Calculated properties

With PBEsol, we obtain for Mo3Rh2Co (P-6m2) (at 8 GPa) an average volume per atom of 13.4 Å³ per atom.

Calculations on ordered Sc0.4In0.4Al0.2N (R3m) (at 8 GPa) with PET-OMAD-S (machine-learned potential) yield an average volume per atom of 10.7 Å³ per atom.

Calculations on Fe8Co2AlSn (I4/mmm) with r2SCAN yield a lowest Γ-point phonon frequency excluding acoustic modes (imaginary reported as negative) of 90.64 1/cm.

Calculations on AuAlS2 (I-42d) with PBEsol yield an electron effective mass of 0.14 m0.

Calculations on BeInAlTe4 (I-4) with r2SCAN yield an average volume per atom of 31.1 Å³ per atom.

Calculations on PbVO2H (P4/mmm) with r2SCAN+rVV10 (remark: not the ground state) yield a net magnetization of 0.40 μB per atom.

With r2SCAN, we obtain for ordered RbAgSe0.5Te0.5 (P-6m2) (-2% (10-10) biaxial strain) a calculated band-gap energy of 0.21 eV.

Calculations on In2B4As3Bi3 (P3m1) with PET-OMAD-S (machine-learned potential) yield an average volume per atom of 21.6 Å³ per atom.

Measurements on unstrained BeO (P42/mnm) find a volume of 6.97 Å³/atom (diffraction). Calculations on BeO (P4_2/mnm) (uniaxially strained by +3% along [100]) with PBEsol yield an average volume per atom of 7.2 Å³ per atom.

With LAK, we obtain for ordered W0.5Mo0.5Co (Cmmm) (in the TaMoCo2 lattice) a net magnetization of 0.93 μB per atom.

Calculations on Cu3Al (Immm) (on the lattice of Au3Al) with OFR2 yield a N(E) within ~0.2 eV of EF of 0.349 states/eV per atom and an average Fermi velocity of 8.567 10⁵ m/s.

Calculations on TiTa2W3 (P2/m) with MACE-MPA-0 (machine-learned potential) (remark: without LO-TO splitting) yield a highest optical phonon frequency at Γ of 248 1/cm.

With PBEsol, we obtain for Ba2Cd2Au4LiZn (C222) an average volume per atom of 23.7 Å³ per atom.

With HSE06, we obtain for scheelite-type BaWO4 (I4_1/a) (+3% (001) biaxial strain) a calculated band-gap energy of 6.30 eV.

With r2SCAN, we obtain for CaSc2SnO6 (R3) a bulk modulus of 163 GPa.

With r2SCAN-L, we obtain for ZnAgSb (P4/nmm) (remark: doubtful: it includes the strain energy of another functional's geometry) an E_f of 0.09 eV atom⁻¹.